Task: estimate the GGA-PBEsol result for AlIn2N3 (Cmc21) (remark: doubtful).
Answer: direction-averaged optical dielectric constant 7.005 and isotropically averaged refractive index n(λ → ∞) 2.647

Task: estimate the r²SCAN result for rhombohedral Ga3AlAsSb3 (R3m).
Answer: ρ_calc 5.102 g/cm3, nearest-neighbor distance averaged over all atoms 2.583 Å, unit-cell edge length a 4.273 Å, unit-cell edge length c 41.76 Å and average nearest-neighbor distance at the 4-coordinate As site 2.546 Å

Q: What does MACE-MPA-0 (machine-learned potential) give for cubic Cu3PO4 (cuprous phosphate) (P-43m)?
A: The ΔH_f is -1.17 eV atom⁻¹.

Q: What does r²SCAN give for MgBeZn4S6 (Cm)?
A: The hole conductivity effective mass (directional harmonic mean) is 0.593 m₀.

Task: estimate the r²SCAN result for orthorhombic Nb2WHfO8 (Cmmm).
Answer: ρ_calc 7.874 g/cm3, nearest-neighbor distance averaged over all atoms 2.002 Å, unit-cell edge length a 6.953 Å, b 6.976 Å, unit-cell edge length c 5.880 Å and average nearest-neighbor distance at the 6-coordinate Hf site 2.127 Å

Task: estimate the GGA-PBEsol result for CsAg3F6 (Cmmm).
Answer: electronic DOS in a window of about ±0.2 eV centered on the Fermi energy 0.398 states/eV per atom

Q: What does SG4 give for tetragonal MoIr3Al2 (P4/mmm)?
A: The calculated band gap is 0.00 eV.

Task: estimate the r²SCAN result for tetragonal Ba4CuAuBi2 (P4/mmm).
Answer: atomic volume 36.2 Å³ per atom

Q: What does GGA-PBEsol give for orthorhombic Sc2MnCuGe4 (Amm2)?
A: The electronic DOS in a window of about ±0.2 eV centered on the Fermi energy is 0.542 states/eV per atom, the near-E_F spin polarization is -38.08 % and the largest single-site spin moment (m_max) is 1.188 μ_B.

Q: What does SevenNet-0+D3(BJ) (machine-learned potential) give for monoclinic C4H12Br4CuN2 (C2/c) (remark: doubtful: it relaxed to a cell whose proportions differ from the given one's by over 8%; without LO-TO splitting)?
A: The highest-frequency Γ mode without LO–TO splitting is 3054 1/cm.

Task: estimate the LDA (VWN) result for tetragonal FeGeOS (P4/nmm).
Answer: net magnetic moment μ 0.83 μB per atom

Task: estimate the HSE result for monoclinic Fe7Co2Al3 (Cm).
Answer: electronic DOS in a window of about ±0.4 eV centered on the Fermi energy 0.319 states/eV per atom, near-E_F spin polarization -28.50 % and largest single-site spin moment (m_max) 2.968 μ_B

Task: estimate the AM05 result for Ba2SnTe3 (C2/c) (-1.5% biaxial strain in the (001) plane).
Answer: electron effective mass 0.26 m₀

Task: estimate the HSE result for rhombohedral RuAgF6 (R-3) (remark: doubtful: the cell may not be fully relaxed).
Answer: electron effective mass 4.14 m₀

Q: What does r²SCAN give for ZnHg4Se2Te3 (I-4m2) (-0.5% biaxial strain in the (001) plane)?
A: The E(ε) − E(0) is 0.245 meV atom⁻¹ and the mean in-plane stress σ_∥ (positive = tensile) is -0.223 GPa.

Task: estimate the r²SCAN result for orthorhombic CaAg5AlGa (Cmcm).
Answer: ρ_calc 7.639 g/cm3, nearest-neighbor distance averaged over all atoms 2.759 Å, unit-cell edge length a 5.929 Å, b 13.93 Å, unit-cell edge length c 7.119 Å and average distance from the Ag site to its first coordination shell 3.045 Å

Task: estimate the r²SCAN+D4 result for triclinic C22H24S2 (P-1) (under 0.5 GPa pressure).
Answer: atomic volume 8.8 Å³ per atom
Measurements on C22H24S2 (P-1) at ambient pressure find a volume of 9.79 Å³/atom (300 K, diffraction).

Q: What does AM05+U give for hexagonal NpCl3 (neptunium(III) chloride) (P63/m) (uniaxial [0001] strain of +1%)?
A: The calculated band gap is 3.22 eV.

Task: estimate the PET-OMat-S (machine-learned potential) result for cubic TaW2Rh (Fm-3m).
Answer: atomic volume 16.2 Å³ per atom

Task: estimate the DFT-LDA result for TaMoWReSe8 (Pmm2).
Answer: electronic DOS in a window of about ±0.4 eV centered on the Fermi energy 0.415 states/eV per atom

Q: What does rVV10 give for tetragonal CdS (cadmium monosulfide) (P42/mnm)?
A: The calculated band gap is 0.99 eV.
In experiments on CdS (P63mc), the band gap is 2.4 eV (295 K).

Q: What does GGA-PBEsol give for rhombohedral ScHf2Fe9 (R-3m) (uniaxial [0001] strain of -4.5%)?
A: The avg. transverse strain ε_T is 1.484 %.

Q: What does r²SCAN+D3(BJ) give for monoclinic ZrTi3Se12 (Cm) (uniaxial [100] strain of +1%)?
A: The E(ε) − E(0) is 0.545 meV atom⁻¹ and the uniaxial stress (tension positive) is 0.888 GPa.

Q: What does GGA-PBEsol give for NbW4Si3C8 (P3m1)?
A: The atomic volume is 11.9 Å³ per atom.

Q: What does SevenNet-0 (machine-learned potential) give for cubic ZrRuCo4 (F-43m)?
A: The ΔH_f is -0.19 eV atom⁻¹.

Q: What does r²SCAN give for monoclinic Au3Cd2AsO6 (C2/m) (remark: doubtful: the gap is so narrow that the bands may be crossed or inverted)?
A: The calculated band gap is 0.04 eV.

Q: What does PET-MAD-S 1.6 (machine-learned potential) give for triclinic Ag2ZnGeSe2Te2 (P1)?
A: The Voigt–Reuss–Hill shear modulus is 10.15 GPa, the Young's modulus (Voigt–Reuss–Hill average) is 28.26 GPa, the VRH Poisson's ratio is 0.392, the longitudinal sound velocity v_l (polycrystalline) is 3.171 km s⁻¹, the shear sound speed (polycrystalline) is 1.339 km s⁻¹ and the θ_D^el is 148.3 K.

Task: estimate the EAM (force field) result for orthorhombic TaNi3 (Pmmn) (-1.5% (001) biaxial strain).
Answer: atomic volume 11.8 Å³ per atom
When unstrained TaNi3 (Pmmn) is measured, the volume is 12.22 Å³/atom (diffraction).

Q: What does GGA-PBEsol give for monoclinic Mg2GeSn3O6 (Cm)?
A: The calculated min. direct gap is 1.639 eV.

Task: estimate the HISS+SOC result for AsTe (Fm-3m).
Answer: atomic volume 25.0 Å³ per atom

Q: What does rSCAN give for WVS4 (Cmm2) (on the lattice of WMoS4)?
A: The electronic DOS in a window of about ±0.2 eV centered on the Fermi energy is 0.436 states/eV per atom.

Task: estimate the MACE-MPA-0 (machine-learned potential) result for Co2CuPtPd2Si6 (Pm).
Answer: compression modulus 110 GPa